Simulation summary

## Ti2NbVS8 (space group Pmmm)
GGA-PBEsol results
average volume per atom: 18.7 A^3/atom

## Cs2BiAsO4 (space group C2, #5), at the lattice parameters of Cs2BiSbO4
GGA-PBE results
remark: doubtful
hole effective mass (harmonic mean over directions): 3.355 mₑ

## Cd2Zn2S3Se (space group R3m, #160)
Stillinger-Weber (force field) results
average volume per atom: 22.8 A^3/atom

## KLaTiNbO6 (space group F-43m, #216), +1.6% [111] uniaxial strain
PET-MAD-S 1.6 (machine-learned potential) results
E_strain: 1.466 meV atom⁻¹
uniaxial stress σ (positive in tension): 2.575 GPa

## indium gallium aluminum nitride (In2GaAl3N6) (space group Cm, #8), (001)-plane biaxial strain: -0.75%
GGA-PBEsol results
conduction-band effective mass: 0.20 mₑ

## Zn2Al5 (space group C2/m)
r²SCAN results
density of states within about 0.2 eV of the Fermi energy: 0.347 states/eV per atom

## WO2Cl2 (space group Pmc21), -1% uniaxial strain along [100]
PBE0@PBE results
calculated min. direct gap: 3.977 eV
experiment: unstrained WO2Cl2 (Cc): band gap = 2.8 eV (UV-vis diffuse reflectance)

## gold aluminum telluride (AuAlTe2) (space group P-6m2, #187)
PBE+D3(BJ) results
calculated density: 6.257 g/cc
mean nearest-neighbour distance: 2.682 Å
length of lattice vector a: 4.538 Å
unit-cell parameter c: 21.39 Å
Al-site bond distance averaged over the first neighbor shell: 2.732 Å

## W-Rh-Co compound W2RhCo5 (space group Amm2, #38)
GGA-PBEsol results
density of states within about 0.2 eV of the Fermi energy: 0.709 states/eV per atom
spin polarization near E_F: -9.59 %
largest atomic spin magnetic moment: 0.444 Bohr magnetons

## TaNb3Se6 (space group Pm), +1% biaxial strain in the (001) plane
GGA-PBEsol results
distance from Nb to its farthest first-shell neighbor: 2.971 Å
out-of-plane strain ε_⊥ for the (001) orientation: -0.775 %

## paraelectric hexagonal YMnO3 (space group P63/mmc, #194), (10-10)-plane biaxial strain: +2%
LDA+U results
largest atomic spin magnetic moment: 3.859 Bohr magnetons
experiment: unstrained YMnO3 (hexagonal, P63cm): ordered moment = 3.24 μB (for Mn, 6 K, neutron powder diffraction)

## Si6GeSn5 (space group Cm, #8)
DFT-LDA results
formation enthalpy: 0.21 eV per atom